## orthorhombic LaInO3
r²SCAN+rVV10 results
calculated band gap: 3.54 eV

## Ca2Si [Fm-3m]
HSE06 results
calculated band gap: 1.02 eV
measured: Ca2Si (Pnma): band gap 0.9 eV (298 K, from conductivity slope or optical absorption edge, not stated which)

## KLaNb2O7 [Amm2]
r²SCAN+rVV10 results
calculated band gap: 2.03 eV

## KCa(CO3)F [P-6m2]
HSE06 results
calculated band gap: 6.17 eV

## anticotunnite Rb2S
HSE06 results
calculated band gap: 3.12 eV

## BiTiRuO6 [P312]
r²SCAN results
calculated band gap: 0.73 eV

## NaMgBO3 [C2/c]
HSE06 results
calculated band gap: 5.81 eV

## Ag2SiO3 [P212121]
G0W0 with spin-orbit coupling results
calculated band gap: 2.34 eV

## AlTaO4 [Pbcn]
HSE06 results
calculated band gap: 5.01 eV

## CuCrSbO6 [P42nm]
r²SCANh results
calculated band gap: 1.22 eV

## ordered AgAlTe1.5S0.5 [C2]
HSE06 results
calculated band gap: 2.16 eV

## Hf6NiSn2 [P-62m]
r²SCAN results
calculated band gap: 0.00 eV

## Ba2Mg(BO3)2 [R-3m]
HSE06 results
calculated band gap: 6.61 eV

## Ge5Se6 [C2/m]
HSE06 results
calculated band gap: 0.00 eV

## Zn6VO4(PO4)3 [P1]
HSE06 results
calculated band gap: 5.19 eV

## Ba5Al6O14 [Cmc21]
HSE06 results
calculated band gap: 5.43 eV

## ordered ZnTe0.5S0.5 [Cm]
HSE06 results
calculated band gap: 2.04 eV
measured: ZnTe0.5S0.5 (alloy): band gap 2.36 eV

## chalcopyrite CuAlSe2
HSE06 results
calculated band gap: 2.30 eV
measured: band gap 2.67 eV (direct)

## Sc4As3S [Cmmm]
r²SCAN results
calculated band gap: 0.00 eV

## LiYTe2 [R-3m]
HSE06 results
calculated band gap: 1.67 eV

## SrY2O4 [Pnma]
r²SCAN+rVV10 results
calculated band gap: 4.25 eV
measured: band gap 6.1 eV (vacuum-ultraviolet reflectance)

## Ca2GeS4 [Pnma]
HSE06 results
calculated band gap: 3.69 eV

## Ca3MoO6 [P21/c]
HSEsol results
calculated band gap: 3.91 eV

## Ba6ThO8 [Fm-3m]
HSE06 results
calculated band gap: 4.09 eV